Calculations on HgSe (#62) with HSE06 hybrid DFT yield a calculated E_g of 1.87 eV. Experimentally, HgSe (F-43m) has a band gap of 0.0 eV (zero-gap material). With r2SCAN meta-GGA, we obtain for Ba4Cu3ReO12 (#166) a volume per atom of 13.4 Å³/atom. With r2SCAN meta-GGA, we obtain for KNaSn2Bi2 (P63mc) a volume per atom of 36.0 Å³/atom. With r²SCAN+U, we obtain for NaFePO5 (#2) a largest local moment of 3.93 μB, a saturation magnetization of 0.00 T and a lowest energy among non-FM spin configurations, referenced to FM of -140 meV per magnetic atom. With r²SCAN+rVV10, we obtain for ordered MgSe0.5S0.5 (#166) a ρ_calc of 3.53 g/cm3, a formation energy with respect to competing phases of 13 meV per atom and an E_coh per atom of 3.92 eV atom⁻¹. With r²SCAN+rVV10, we obtain for RbK2AuSi4 (#59) a volume per atom of 29.1 Å³/atom. With r²SCAN+rVV10, we obtain for Tl2MgCl4 (I-42m) a total magnetic moment per atom of 0.00 μB per atom. With r2SCAN meta-GGA, we obtain for CsReON2 (Pbcm) a bulk modulus B_0 of 26 GPa. Calculations on SrSnS3 (#62) with r2SCAN meta-GGA yield a ρ_calc of 4.37 g/cm3, a formation energy with respect to competing phases of 4 meV per atom and an E_coh per atom of 4.08 eV atom⁻¹. With r²SCAN+rVV10, we obtain for CuCl2 (#122) a volume per atom of 22.9 Å³/atom. In experiments on CuCl2 (C2/m), the volume is 21.92 Å³/atom (diffraction). With r2SCAN meta-GGA, we obtain for Ca2Ni2Zn15 (R-3m) a ρ_calc of 6.74 g/cm3, a formation energy with respect to competing phases of 62 meV per atom, an E_coh per atom of 2.07 eV atom⁻¹ and a DOS at the Fermi level of 0.30 per eV per atom. Calculations on Mn3AsSe2 (R3m) with r2SCAN meta-GGA yield a total magnetic moment per atom of 0.67 μB per atom.